Simulation summary

Formula	Symmetry	Method	Result	experiment
ordered GaSe0.5S0.5	R3m	rev-vdW-DF2	frequency of the lowest Γ-point optical mode (negative values denote imaginary frequencies) 62.95 cm⁻¹; isotropic average of the lattice thermal conductivity tensor at 300 K 15.30 W/(m K); lattice thermal conductivity perpendicular to the c axis at 300 K 22.03 W/(m K); lattice thermal conductivity κL along c at 300 K 1.840 W/(m K); mean κ_lat of the monoisotopic crystal at T = 300 K 16.03 W/(m K)	-
fluorite-type SiO2	Fm-3m	PBEsol	mean atomic volume 7.8 Å^3/atom	SiO2 (P3121): volume = 12.58 Å³/atom (diffraction)